DFT results

| crystal | space group | theory | volume [Å³ per atom] | experiment |
|---|---|---|---|---|
| BaIn2BiSb | P2/m | r2SCAN+rVV10 | 36.0 | - |
| Fe2S5SbSc | P1 | r2SCAN+rVV10 | 21.5 | - |
| CuF8Mn3 | P1 | r2SCAN+U | 11.6 | - |
| KNbSe2 | P63/mmc | r2SCAN+rVV10 | 22.6 | volume 22.34 Å³/atom (diffraction) |